First-principles data

* Ni2AgSn4 intermetallic in #12: r²SCAN computed band gap E_g 0.00 eV
* ordered Nb3Te0.5Se0.5 in #200: LDA computed band gap E_g 0.00 eV
* YCu2Zn intermetallic in #62: HSE12+SOC computed band gap E_g 0.00 eV
* GaAl4P2As3 in I-4m2: GAM computed band gap E_g 1.81 eV
* Hf2RhZn intermetallic, slab cut parallel to the (110) plane, thickness ~9 Å, Ir replacing the outermost Rh atoms: HSE06 computed band gap E_g 0.00 eV
* CsVCl6 (cesium vanadium chloride) in #12, (010) surface plane, 13.8 Å thin film: HSE03 computed band gap E_g 1.74 eV
* IrNi3Se8 (iridium nickel selenide) in #164: HSE06+D3(BJ) computed band gap E_g 0.00 eV
* ZnTe (zinc telluride) in #186, (10-10) surface plane, 3.7 Å thin film: HSE06@PBE computed band gap E_g 2.76 eV; vs lab value: bulk ZnTe (F-43m): band gap = 2.28 eV (298 K)
* KFeAgF6 (potassium iron silver fluoride) in #5: HSE06 computed band gap E_g 2.98 eV
* Pd2In3 intermetallic, slab cut parallel to the (100) plane, thickness ~11 Å, Sn replacing the outermost In atoms: HSE06 computed band gap E_g 0.00 eV
* Nb5AlSn2 in I4/mcm, (101) surface, 6.9 Å film: HSE06 computed band gap E_g 0.00 eV
* CdPb5S6 (cadmium lead sulfide) in #12: HSE06 computed band gap E_g 1.34 eV
* Li2SrSnSe4 (lithium strontium tin selenide) in #121: HISS+SOC computed band gap E_g 3.01 eV
* V10Co intermetallic in #12, (110) surface plane, 7.7 Å thin film: r2SCAN+rVV10 computed band gap E_g 0.00 eV
* SnSSe in #10, ultrathin sheet, 2-layer: HSEsol computed band gap E_g 1.64 eV; vs lab value: SnSSe (alloy, P-3m1): band gap = 1.59 eV (nanostructure, diffuse reflectance)
* CoAl2TeO8 (010) surface in #65, 9.5 Å thin film: HSE12s computed band gap E_g 0.93 eV